monoclinic CrF2 in P21/c
functional: LDA
remark: without LO-TO splitting
top optical phonon: 508 cm-1

tetragonal Cs2Ge2Cl3I3 in P-4m2
functional: GGA-PBE
remark: without LO-TO splitting
top optical phonon: 156 cm-1

rock-salt GaN in Fm-3m
functional: LDA
remark: without LO-TO splitting
top optical phonon: 243 cm-1
experimental value: GaN (F-43m): highest zone-centre phonon = 552 cm⁻¹

tetragonal AlCo2Ti in P4/mmm
functional: GGA-PBEsol
remark: without LO-TO splitting
top optical phonon: 401 cm-1